{"compound": "ZrCoBe intermetallic", "space_group": "P6₃/mmc", "method": "r²SCAN+rVV10", "volume [Å^3/atom]": 13.6}
{"compound": "Cd2TeS", "space_group": "I-42d", "method": "r2SCAN", "volume [Å^3/atom]": 29.9}
{"compound": "double perovskite La₂NiRuO₆", "method": "r2SCAN", "volume [Å^3/atom]": 12.3, "measured": "volume = 12.28 Å³/atom (diffraction)"}
{"compound": "titanium vanadium oxide TiVO₄", "space_group": "C2/m", "method": "r²SCAN+U", "volume [Å^3/atom]": 11.7}
{"compound": "LiHoMgWN4", "space_group": "P21/c", "method": "r2SCAN", "volume [Å^3/atom]": 13.4}
{"compound": "In₈As₇P", "space_group": "F4̄3m", "method": "r²SCAN+rVV10", "volume [Å^3/atom]": 27.8}
{"compound": "Nb3Pb4BiTe2", "space_group": "P4/mmm", "method": "r²SCAN+rVV10", "volume [Å^3/atom]": 26.8}
{"compound": "chromium iron boride CrFe₂B₁₂", "space_group": "Pnnm", "method": "r2SCAN", "volume [Å^3/atom]": 7.2}
{"compound": "GeSe", "space_group": "P63mc", "method": "HSE06", "volume [Å^3/atom]": 35.2, "measured": "GeSe (Pnma): volume = 22.91 Å³/atom (diffraction)"}
{"compound": "NaCu2VO4", "space_group": "Pmn21", "method": "r²SCAN+U", "volume [Å^3/atom]": 12.5}
{"compound": "barium tantalum niobium selenide BaTaNbSe₄", "space_group": "Pbcm", "method": "HSE06", "volume [Å^3/atom]": 24.9}
{"compound": "manganese beryllium boride MnBeB₃", "space_group": "Pmn2₁", "method": "r2SCAN", "volume [Å^3/atom]": 7.5}